Calculated properties

Task: estimate the SevenNet-0 (machine-learned potential) result for CoGeNiSi (space group Pmm2, no. 25).
Answer: average volume per atom 12 Å³/atom

Q: What does PBE give for C8Rb (space group P6/mmm, no. 191)?
A: The cell parameter a is 4.971 angstrom, the c is 5.734 angstrom, the ρ_calc is 2.457 g cm⁻³, the nearest-neighbor distance averaged over all atoms is 1.632 angstrom and the shortest interatomic distance d_min is 1.435 angstrom.

Q: What does PBEsol give for C4SiTi3 (space group P-43m, no. 215)?
A: The ρ_calc is 3.722 g cm⁻³, the nearest-neighbor distance averaged over all atoms is 1.956 angstrom, the cell parameter a is 4.611 angstrom, the avg. distance from Si to its 4 NNs is 1.915 angstrom and the avg. distance from Ti to its 4 NNs is 2.025 angstrom.

Q: What does SCAN give for rutile-type O2Zr (space group P4_2/mnm, no. 136)?
A: The computed smallest valence-to-conduction band gap at the same k-point is 4.030 eV.
When O2Zr (monoclinic, P21/c) is measured, the smallest direct gap is 5.3 eV (electron energy loss spectroscopy).

Q: What does PBE give for the (11-20) surface of Pb3CdS4 (space group R-3m) (10.2 Å film)?
A: The conduction band minimum below the vacuum level is 4.0 eV.

Task: estimate the PBEsol result for CoH3Zr (space group Cmcm, no. 63).
Answer: formation energy per atom -0.5 eV per atom

Q: What does PBE give for ordered Hf0.25Zr0.75N (space group I4/mmm, no. 139)?
A: The cell parameter a is 4.582 angstrom and the c is 9.159 angstrom.

Task: estimate the SevenNet-l3i5 (machine-learned potential) result for C2MgO6Sr (space group Pmc2_1, no. 26).
Answer: Debye temperature ΘD from the average sound velocity 392.4 K

Task: estimate the PBE+D4 result for a (001) film of SiO2 (about 9 Å thick, with Se for the outermost O).
Answer: E_vac − E_VBM 6.4 eV

Q: What does PBE give for the (001) surface of Ni2PAsS2 (space group P21) (16.9 Å film)?
A: The nearest-neighbor distance averaged over all atoms is 2.250 angstrom, the geometric slab thickness excluding atomic radii is 15.53 angstrom and the shortest interatomic distance d_min is 2.142 angstrom.

Task: estimate the PBEsol result for Rh2Si2Y (space group I4/mmm, no. 139).
Answer: density of electronic states g(E) within roughly 0.4 eV on either side of the Fermi level 0.422 states/eV per atom

Task: estimate the LDA result for C3Fe8SnTi4 (space group Pm-3m, no. 221).
Answer: ρ_calc 8.082 g cm⁻³, nearest-neighbor distance averaged over all atoms 2.316 angstrom, cell parameter a 5.462 angstrom, avg. distance from Sn to its 8 NNs 2.465 angstrom and avg. distance from C to its 8 NNs 2.334 angstrom

Task: estimate the PBEsol result for Co incorporated on the Ni sublattice in NiTe2 (space group Pa-3, no. 205) (substituted fraction x = 1/8).
Answer: computed gap between the highest occupied and lowest unoccupied levels 0.000 eV

Q: What does PBEsol give for AuCu3Sn4 (space group P-3m1, no. 164)?
A: The density of electronic states g(E) within roughly 0.2 eV on either side of the Fermi level is 0.321 states/eV per atom, the isotropic shear modulus μ (Hill approximation) is 38.72 GPa, the E_VRH is 101.9 GPa, the elastic stiffness coefficient c11 is 131.4 GPa, the elastic stiffness coefficient c12 is 82.66 GPa and the elastic stiffness coefficient c13 is 56.95 GPa.

Q: What does PBE+D3(BJ) give for Sb incorporated on the Se sublattice in beta-InSe (substituted fraction x = 1/16) (remark: doubtful: the moment doesn't fit the electron count, so bands are partly filled on this k-mesh)?
A: The total spin magnetic moment of the cell is 0.582 μ_B and the largest local magnetic moment (spin contribution) is 0.061 μ_B.

Q: What does SevenNet-l3i5 (machine-learned potential) give for Sb incorporated on the Mo sublattice (site 2 of 2) in AsMo (space group P6_3/mmc, no. 194) (substituted fraction x = 1/16)?
A: The ΔE_sub is 2.0 eV.

Task: estimate the PBE+D3 result for the (110) CuSe surface (space group F-43m, no. 216) (film thickness 9.6 Å).
Answer: density of electronic states g(E) within roughly 0.2 eV on either side of the Fermi level 0.769 states/eV per atom

Task: estimate the PBEsol result for orthorhombic Cl2Zn.
Answer: average volume per atom 25 Å³/atom
When Cl2Zn (P21/c) is measured, the volume is 25.10 Å³/atom (diffraction).

Q: What does EAM (force field) give for the (10-10) surface of CoNi (space group R-3m) (3.5 Å film)?
A: The surface energy per unit area is 2.2 J/m2.

Q: What does PBEsol give for fergusonite LaNbO4 (space group C2/c, no. 15)?
A: The shortest interatomic distance d_min is 1.855 angstrom.

Q: What does r²SCAN give for the (11-20) ordered Ge0.25Si0.75 surface (space group R3m, no. 160) (11.6 Å slab, dangling bonds saturated with H)?
A: The computed electronic band gap is 1.2 eV.

Q: What does PBEsol give for the (0001) AlP surface (space group R-3m, no. 166) (film thickness 6.6 Å)?
A: The conduction band minimum below the vacuum level is 4.1 eV.

Task: estimate the PBE result for the (001) surface of Ta4N5 (space group I4/m) (8.6 Å film).
Answer: work function φ 3.1 eV

Task: estimate the PBE+D3(BJ) result for ordered In0.6Ga0.4P0.8As0.2 (space group Cm, no. 8).
Answer: computed largest spacing between adjacent energy levels near the Fermi level 0.633 eV and computed gap between the highest occupied and lowest unoccupied levels 0.633 eV